Computed values

- MoSSe (Pm): r²SCAN+D3(BJ) computed band gap 0.85 eV; vs experiment: MoSSe (P3m1): optical gap 1.68 eV (film, 1 layer, photoluminescence)
- SeO$_{2}$ (Pmc2$_{1}$): optB88-vdW computed band gap 3.77 eV
- epsilon-InSe (P-6m2), under uniaxial strain of +2.4% in the [11-20] direction: r²SCAN+D3(BJ) computed band gap 0.65 eV; vs experiment: unstrained InSe (P-6m2): band gap 1.31 eV (4 K, near-band-edge photoluminescence peak)
- Ir$_{4}$Mg$_{2}$SrSi$_{4}$ (I-42m), at a pressure of 5 GPa: GGA-PBEsol computed band gap 0.00 eV
- A15 AuV$_{3}$, under uniaxial strain of -0.5% in the [001] direction: HSE computed band gap 0.00 eV; vs experiment: unstrained AuV3 (A15, Pm-3n): band gap 0 eV (a metal, no gap)
- C$_{22}$H$_{12}$S$_{4}$ (P-1): HSE06+D3(BJ) computed band gap 2.26 eV
- Ga$_{6}$InSb$_{5}$As$_{2}$ (R3m), +3% isotropic strain within the (0001) plane: AM05 computed band gap 0.00 eV
- Ni$_{3}$Cu$_{3}$Co (Imm2): r²SCAN computed band gap 0.00 eV
- SnH3Cl (Cmc21): HSE06+D3 computed band gap 5.71 eV
- GaY (Cmcm), under uniaxial strain of -1% in the [100] direction: HSE computed band gap 0.00 eV
- Sn$_{3}$Sr$_{8}$GeP$_{8}$ (P1), constrained to the Ba$_{8}$Sn$_{3}$GeP$_{8}$ lattice: r²SCANh computed band gap 1.04 eV
- C$_{4}$H$_{12}$I$_{6}$O$_{4}$Ta$_{2}$ (P-1), constrained to the C$_{4}$H$_{12}$Br$_{6}$O$_{4}$Ta$_{2}$ lattice: DD-RSH-CAM computed band gap 2.95 eV